Calculated properties

Within r²SCAN, orthorhombic AgCNS is found to have a length of lattice vector a of 6.938 Å, a lattice parameter b of 11.25 Å, a unit-cell edge length c of 4.109 Å, a density ρ of 3.437 g/cc, an average distance from each atom to its closest neighbor of 1.541 Å and a shortest bond length from S to its first coordination sphere of 1.644 Å. In experiments on it, a = 7.043, b = 11.219, c = 4.083 Å (diffraction, on the paper's own axes). In experiments on AgCNS (C2/c), the density is 3.746 g/cm³.
perfluoromethane phase II was studied in HSE06+D3, where its electron band mass equals 0.67 mₑ.
Within vdW-DF3-opt2, orthorhombic In₂AsP (Imm2) (remark: doubtful: it includes the strain energy of another functional's geometry) is found to have an E_form of -0.03 eV atom⁻¹.
Within mTASK, CuAl8 (I4/mmm) (+1% biaxial strain in the (001) plane) is found to have a calculated VBM–CBM gap of 0.00 eV.
Within PET-OMat-S (machine-learned potential), rhombohedral FeCu₂Al₄ (R3m) (R3m order with 75% unlike pairs) is found to have an E_form of -0.24 eV atom⁻¹.
CaRhCoP2 (I-4m2) was studied in PBEsol, where its calculated VBM–CBM gap equals 0.00 eV.
monoclinic FeV₂S₆ (C2/m) was studied in MS-PBEl (remark: doubtful: it includes the strain energy of another functional's geometry), where its E_form equals -0.62 eV atom⁻¹.
Within mBEEF, TaW2Se4Te2 (P3m1) is found to have a DOS within ~0.2 eV of E_F of 0.517 states/eV per atom.
Within AM05, hexagonal SrHSeBr (P6₃mc) is found to have an E_form of -1.39 eV atom⁻¹.
Within PET-OMat-S (machine-learned potential), monoclinic CrWP₈ (C2) is found to have an E_form of -0.26 eV atom⁻¹.
trigonal Hg₂ZnSeTe₂ (P3m1) (at 6 GPa) was studied in HSE06, where its calculated minimum direct band gap equals 0.288 eV.
Within DSH, SeS (P1) (+2% biaxial strain in the (001) plane) is found to have a calculated VBM–CBM gap of 3.28 eV.
Within HSE06, tetragonal Zr₂Si (dizirconium silicide) (I4/mmm) is found to have a DOS within ~0.2 eV of E_F of 0.474 states/eV per atom.
Within r²SCAN, tetragonal Hf₄ZrC₄ (I4/m) is found to have a cell volume per atom of 14.0 A^3/atom.
Ti3MoAl2 (P-3m1) was studied in r²SCAN, where its E_form equals -0.43 eV atom⁻¹.
sinoite (disilicon dinitride oxide) (+2.4% shear strain between [100] and [010]) was studied in PBEsol0, where its calculated VBM–CBM gap equals 7.24 eV.